Simulation summary

Crystal	Symmetry	Case	Theory	Result	measured
VCrB2	Amm2	at 10 GPa	PET-MAD-S 1.6 (machine-learned potential)	lowest zone-center optical phonon frequency (negative if imaginary) 295.4 1/cm	-
Ga2Al4P3Bi3	P-4m2	-	PET-MAD-S 1.6+D3(BJ) (machine-learned potential)	lowest zone-center optical phonon frequency (negative if imaginary) 37.73 1/cm; isotropic average of the lattice thermal conductivity tensor at 300 K 14.20 W/(m·K); phonon thermal conductivity perpendicular to the c-axis at 300 K 16.30 W/(m·K); c-axis lattice thermal conductivity at 300 K 9.984 W/(m·K); mean κ_lat of the monoisotopic crystal at T = 300 K 14.25 W/(m·K)	-
Na4RaP2	R-3m	-	PET-MAD-S 1.6 (machine-learned potential)	lowest zone-center optical phonon frequency (negative if imaginary) 39.49 1/cm	-
Rb2PbZnF6	Fm-3m	at 5 GPa	DFT (r2SCAN)	lowest zone-center optical phonon frequency (negative if imaginary) -75.17 1/cm; relative permittivity εr (electronic contribution, averaged over directions) 2.598; orientationally averaged refractive index in the long-wavelength limit 1.612; Δn (ne − no) 0.000	-
Ga3AlPSb3	Cm	under biaxial strain of +2% in the (010) plane, other dimensions fixed	DFT-PBEsol	lowest zone-center optical phonon frequency (negative if imaginary) 48.79 1/cm	-
2H-WS2	P63/mmc	+2.25% shear strain between [11-20] and [0001]	rVV10	lowest zone-center optical phonon frequency (negative if imaginary) 22.83 1/cm	-
B20 NiSi	P2_13	+1.2% [111] uniaxial strain	PET-OMat-S (machine-learned potential)	lowest zone-center optical phonon frequency (negative if imaginary) 114.9 1/cm	-
MgZn3F8	Immm	-	DFT-PBEsol	lowest zone-center optical phonon frequency (negative if imaginary) 68.37 1/cm; relative permittivity εr (electronic contribution, averaged over directions) 2.449; orientationally averaged refractive index in the long-wavelength limit 1.565	-
SrAg2PbS4	I222	constrained to the SrAg2GeS4 lattice	DFT (r2SCAN)	lowest zone-center optical phonon frequency (negative if imaginary) 51.09 1/cm	-
YInSSe	R3m	-	DFT (r2SCAN)	lowest zone-center optical phonon frequency (negative if imaginary) 45.83 1/cm	-
SrSnV2O8	P-3m1	-	DFT-PBEsol	lowest zone-center optical phonon frequency (negative if imaginary) -53.83 1/cm; relative permittivity εr (electronic contribution, averaged over directions) 3.690; orientationally averaged refractive index in the long-wavelength limit 1.921; Δn (ne − no) -0.074	-
SrGeN2O8	C2/m	-	CAM-B3LYP	lowest zone-center optical phonon frequency (negative if imaginary) 15.54 1/cm	-
CdTl2SiSe4	I-42m	-	DFT-PBEsol	lowest zone-center optical phonon frequency (negative if imaginary) 25.70 1/cm	-
alpha-TeO2	P4_12_12	under biaxial strain of -2% in the (110) plane	DFT (r2SCAN)	lowest zone-center optical phonon frequency (negative if imaginary) 60.87 1/cm; relative permittivity εr (electronic contribution, averaged over directions) 5.210; orientationally averaged refractive index in the long-wavelength limit 2.283	unstrained TeO2 (alpha, tetragonal paratellurite, P41212): electronic permittivity 5.38 (single crystal, along c, 300 K, FT-IR reflectance); unstrained TeO2 (tetragonal, P41212): refractive index 2.3 (single crystal, at 630 nm)
Si2Ge3C	Imm2	-	DFT-PBEsol	lowest zone-center optical phonon frequency (negative if imaginary) 88.73 1/cm	-
CaCrBr5Cl	P1	-	r2SCAN+rVV10	lowest zone-center optical phonon frequency (negative if imaginary) 43.48 1/cm	-
Hf5ZrGa2N2	Amm2	-	DFT (r2SCAN)	lowest zone-center optical phonon frequency (negative if imaginary) 89.93 1/cm	-
Ni3In	Pm-3m	+2.4% strain along the [001] axis, no transverse cell relaxation	hybrid DFT (HSE06)	lowest zone-center optical phonon frequency (negative if imaginary) 136.9 1/cm	-
W2B	I4/mcm	+1.5% uniaxial strain along [100]	DFT-PBEsol	lowest zone-center optical phonon frequency (negative if imaginary) -65.93 1/cm	-
ScIn4N5	I-4m2	-	DFT (r2SCAN)	lowest zone-center optical phonon frequency (negative if imaginary) 77.43 1/cm	-
LaHfIr2	P4/mmm	-	hybrid DFT (HSE06)	lowest zone-center optical phonon frequency (negative if imaginary) 74.10 1/cm	-
α-Ta2C	P-3m1	under biaxial strain of -0.8% in the (11-20) plane	DFT (r2SCAN)	lowest zone-center optical phonon frequency (negative if imaginary) 125.0 1/cm	-
Hf3TaO	Pm-3m	+3% [110] uniaxial strain	DFT-PBEsol	lowest zone-center optical phonon frequency (negative if imaginary) 105.8 1/cm	-
SrMgNiGa	R3m	-	MACE-MPA-0 (machine-learned potential)	lowest zone-center optical phonon frequency (negative if imaginary) 79.59 1/cm	-
SnGe3C2	P3m1	under biaxial strain of +0.8% in the (0001) plane	DFT-PBEsol	lowest zone-center optical phonon frequency (negative if imaginary) 66.33 1/cm	-
TaTi2Mo5	I4/mmm	-	DFT (r2SCAN)	lowest zone-center optical phonon frequency (negative if imaginary) 126.1 1/cm	-
Heusler FeCo2Ge	Fm-3m	-	hybrid DFT (HSE06)	lowest zone-center optical phonon frequency (negative if imaginary) 204.8 1/cm	-
rock-salt ZnO	Fm-3m	+1% strain along the [001] axis, no transverse cell relaxation	rigid-ion Morse (force field)	lowest zone-center optical phonon frequency (negative if imaginary) 292.8 1/cm	-
TiW2Sb	P42/mmc	-	SevenNet-0 (machine-learned potential)	lowest zone-center optical phonon frequency (negative if imaginary) 63.48 1/cm	-
MgAg2GeSe4	I-4	+0.8% [100] uniaxial strain	DFT-PBEsol	lowest zone-center optical phonon frequency (negative if imaginary) 18.65 1/cm	-
RbVBr6	C2/m	-	DFT (r2SCAN)	lowest zone-center optical phonon frequency (negative if imaginary) 29.61 1/cm	-
AlNb4	C2/m	-	HSEsol	lowest zone-center optical phonon frequency (negative if imaginary) 102.3 1/cm	-